Compound	Symmetry	System	Theory	Calculated band gap [eV]	experimental value
β-Sn (100)	-	14.8 Å slab	DFT-PBE	0.00	bulk Sn (I41/amd): band gap = 0 eV (a metal, no gap)
Pt2Mo-type MoNi2	Immm	(001) surface, 11.4 Å film	DFT-PBE	0.00	-